Crystal	Symmetry	Case	Method	Remark	Result	lab value
Hg3S2Se	P3m1	-	PBE+D3(BJ)	doubtful: it includes the strain energy of another functional's geometry	formation energy from the elements -0.21 eV/atom	-
Sc₂V₂IrCu	P4/mmm	-	SevenNet-l3i5 (machine-learned potential)	-	modulus of rigidity (Hill average) 29.54 GPa; modulus of elasticity (Hill average) 81.53 GPa; C11 142.4 GPa; C12 87.91 GPa; C13 105.2 GPa; C33 139.1 GPa	-
NiF₂	R-3m	at 3 GPa	rev-vdW-DF2	-	unit-cell parameter a 3.070 angstrom; unit-cell edge length c 12.03 angstrom; ρ_calc 4.908 g/cm3; average nearest-neighbor distance ⟨d_NN⟩ 2.016 angstrom; mean bond length between the F site and its 3 nearest neighbours 2.016 angstrom	NiF2 (P42/mnm) at ambient pressure: density 4.7 g/cm³ (298 K)
GaAl₂As₃	I-4m2	+1% biaxial strain in the (001) plane	GFN1-xTB (tight binding)	-	atomic volume 22.6 Å^3/atom	-
ZrNi₄Zn	F-43m	+1.6% biaxial strain in the (110) plane	r²SCAN	-	average DOS within approximately ±0.2 eV of the Fermi level 0.600 states/eV per atom	-
NbMoS₃Se	P3m1	+1% uniaxial strain along [1-100]	PBE+D3(BJ)	-	average DOS within approximately ±0.2 eV of the Fermi level 0.456 states/eV per atom; strain energy per atom 0.892 meV per atom; axial stress under uniaxial loading (tensile positive) 1.749 GPa	-
CePbAl₂O₆	R32	-	SCAN	doubtful: it includes the strain energy of another functional's geometry	formation energy from the elements -2.99 eV/atom	-
BaLaGaO₄	I4mm	-	r²SCAN	-	hole effective mass (harmonic mean over directions) 1.571 m0	-
CaCeFe2O6	R32	at 8 GPa	GGA-PBEsol	-	highest spin magnetic moment among all atomic sites 2.238 μB	-
MnN	Fm-3m	-	SevenNet-0 (machine-learned potential)	not the ground state	energy relative to wurtzite 2.67 meV per atom	-
PdCr2RuP4	P-3m1	+1.2% biaxial strain in the (0001) plane	GGA-PBE	-	(0001) out-of-plane strain -1.178 %	-
AlPS₄	P-42c	+1% biaxial strain in the (001) plane	PBE+D3(BJ)	without LO-TO splitting	ω_max(Γ) 579 cm⁻¹	-
Ag2PbHfO4	P-3m1	-	GGA-PBE	doubtful: it includes the strain energy of another functional's geometry	formation energy from the elements -1.25 eV/atom	-
SrAlGe	P-6m2	-	r²SCAN	-	average DOS within approximately ±0.2 eV of the Fermi level 0.388 states/eV per atom; Fermi-surface average of v_F 6.180 10⁵ m/s	-
MnZnTe₂	P-4m2	-0.75% biaxial strain in the (001) plane	GGA-PBEsol	-	calculated energy gap 1.03 eV	unstrained MnZnTe2 (alloy, F-43m): optical gap 2.0 eV (UV-vis-NIR absorption edge)
W₂SSeTe₂	P3m1	-	r2SCAN+D3(BJ)	-	unit-cell parameter a 3.379 angstrom; unit-cell edge length c 13.46 angstrom; ρ_calc 9.156 g/cm3; average nearest-neighbor distance ⟨d_NN⟩ 2.561 angstrom; shortest Te–neighbor distance in the first coordination shell 2.703 angstrom; longest center-to-vertex distance in the Te coordination polyhedron 2.711 angstrom	-
LaAuAl₃	I4mm	-	GGA-PBE	-	ρ_calc 6.576 g/cm3; average nearest-neighbor distance ⟨d_NN⟩ 2.688 angstrom; unit-cell parameter a 4.380 angstrom; unit-cell edge length c 10.97 angstrom; mean bond length between the Au site and its 5 nearest neighbours 2.563 angstrom	a = 4.366 Å (295 K)
LaIn₂N₃	P-3m1	-	r²SCAN	-	atomic volume 14.5 Å^3/atom	-
ZrTa₅C₆	P-3m1	-	GGA-PBEsol	-	unit-cell parameter a 3.166 angstrom; unit-cell edge length c 15.52 angstrom; ρ_calc 13.17 g/cm3; average nearest-neighbor distance ⟨d_NN⟩ 2.229 angstrom	-
Ag2ZnPbS4	I-42m	+2.4% biaxial strain in the (100) plane, other dimensions held	GGA-PBE	-	strain energy per atom 8.955 meV per atom; direction-averaged in-plane stress σ_ip (positive for tension) 2.414 GPa	-
RuRhCo₂	Cmmm	-0.8% biaxial strain in the (001) plane	GGA-PBEsol	-	unit-cell parameter a 5.129 angstrom; b lattice parameter 7.039 angstrom; unit-cell edge length c 2.590 angstrom; ρ_calc 11.43 g/cm3; average nearest-neighbor distance ⟨d_NN⟩ 2.533 angstrom; shortest Co–neighbor distance in the first coordination shell 2.533 angstrom	-
hexagonal MoP	-	-	optB88-vdW	-	atomic volume 14.8 Å^3/atom	volume 14.35 Å³/atom (diffraction)
GeSi₂O₆	C2	-1% uniaxial strain along [100]	GGA-PBE	doubtful	hole effective mass (harmonic mean over directions) 3.502 m0	-
BaPd₂P₂	P4/mmm	at 1 GPa	CHGNet 0.3.0 (machine-learned potential)	-	softest optical mode frequency at q = 0 (negative if unstable) -89.76 cm⁻¹	-
Ti₂NbMoSi₈	Pmm2	-	PET-OMat-S (machine-learned potential)	-	formation energy from the elements -0.42 eV/atom	-
TaTiCrC	P-3m1	on the lattice of TaVCrC	LDA	-	average nearest-neighbor distance ⟨d_NN⟩ 2.210 angstrom; mean bond length between the Ti site and its 3 nearest neighbours 2.076 angstrom	-
GeSb₂Se₂Te₂	R-3m	-1.5% biaxial strain in the (0001) plane	GGA-PBEsol	-	calculated energy gap 0.00 eV	-
NaAg₂	Fd-3m	at 2.5 GPa	LDA+SOC	-	calculated energy gap 0.00 eV	NaAg2 (Fd-3m) at ambient pressure: band gap 0 eV (a metal, no gap)
Ge₂As₂Te₅	P-3m1	+1.6% biaxial strain in the (0001) plane	HSE06@PBE	doubtful: the k-points may have missed a band edge, or a crossing of bands	calculated energy gap 0.45 eV	-
Ga₄AlSb₅	I-4m2	-	PET-MAD-S 1.6 (machine-learned potential)	-	atomic volume 29.0 Å^3/atom	-
GeSiO₄	P1	P1 order with 25% unlike pairs	GGA-PBE	-	E_rel (reference: C2 ordering, 75% unlike pairs) -9.598 meV per atom	-
HfZr₂TiO₈	C222	+1.5% shear strain between [010] and [100]	GGA-PBEsol	-	strain energy per atom 0.229 meV per atom; τ 0.384 GPa	-